Calculated properties

According to LDA, GaAl5P4As2 [Cm] has a calculated band gap E_g of 1.49 eV. According to DD-RSH-CAM, CaInI3 [R3m, no. 160] has a calculated band gap E_g of 5.11 eV. According to sX-LDA, ordered Al0.25In0.75Br3 [C2, no. 5] (+2.4% biaxial strain in (100), no Poisson relaxation) has a calculated band gap E_g of 3.37 eV. At the PBEsol+D3(BJ) level, HgAl2Po4 [I-4, no. 82] shows a calculated band gap E_g of 0.39 eV. At the PBEsol level, CaLaNi2Si4 [Amm2] shows a calculated band gap E_g of 0.00 eV. At the HSEsol level, Co2Al3 [P-3m1, no. 164] (+2% biaxial strain parallel to (11-20)) shows a calculated band gap E_g of 0.00 eV. At the HSE06 level, Sr2TeSeV4O16 [C2/m, no. 12] (ε_[100] = +1%, uniaxial) shows a calculated band gap E_g of 2.46 eV. According to r2SCAN, In2Ga2AlSb5 [I-4m2, no. 119] has a calculated band gap E_g of 0.41 eV. At the HSE06+D3(BJ) level, HfVSe2Te2 [Cm, no. 8] shows a calculated band gap E_g of 0.00 eV. At the mBEEF level, ZrWTi3C5 [R3m, no. 160] shows a calculated band gap E_g of 0.00 eV. At the GLLB-SC level, defect chalcopyrite mercury gallium selenide [I-4, no. 82] (ε_[001] = +3%, uniaxial) shows a calculated band gap E_g of 1.82 eV. When unstrained HgGa2Se4 (I-4) is measured, the band gap is 1.8 eV (powder, 295 K, diffuse reflectance). According to AM05, Ti3Co4Cu [R-3m, no. 166] has a calculated band gap E_g of 0.00 eV. At the HSE06 level, Cd2ZnSSe2 [Cmc21, no. 36] (uniaxial [100] strain of +2.4%, laterally clamped) shows a calculated band gap E_g of 1.94 eV. At the PBEsol level, δ-Pd2Al3 [P-3m1] (-2% uniaxial strain along [1-100]) shows a calculated band gap E_g of 0.00 eV. According to B1WC, InB3N4 [Amm2] (+0.75% biaxial strain in the (010) plane) has a calculated band gap E_g of 1.94 eV. According to r2SCANh, ZrVF6 [I4/mmm, no. 139] has a calculated band gap E_g of 2.73 eV. According to HSE06, MgLa2SiO6 [R-3, no. 148] has a calculated band gap E_g of 5.60 eV. According to TPSSh, AgCd2AlSe4 [I-42m, no. 121] has a calculated band gap E_g of 1.61 eV. According to HSE06, Ga5InN6 [Pmm2, no. 25] has a calculated band gap E_g of 2.25 eV. At the LDA level, CrSeBr [C2/m] (spins parallel) shows a calculated band gap E_g of 0.41 eV. At the HISS level, MnCoPd2Ni2 [P2/m, no. 10] (ε_[010] = +1.5%, uniaxial) (remark: doubtful: it relaxed to a cell whose proportions differ from the given one's by over 8%) shows a calculated band gap E_g of 0.00 eV. At the HSE06 level, Sn5CdSe6 [C2/m, no. 12] (same cell size and shape as Sn5GeSe6) shows a calculated band gap E_g of 0.32 eV. According to ωB97X, ordered GaAs0.5Sb0.5 [Amm2, no. 38] has a calculated band gap E_g of 4.34 eV. Experimentally, GaAs0.5Sb0.5 (alloy, F-43m) has a band gap of 0.81 eV. According to evGW0@r2SCAN, ZrPtS4 [P2/m] (-0.5% uniaxial strain along [001]) has a calculated band gap E_g of 1.69 eV.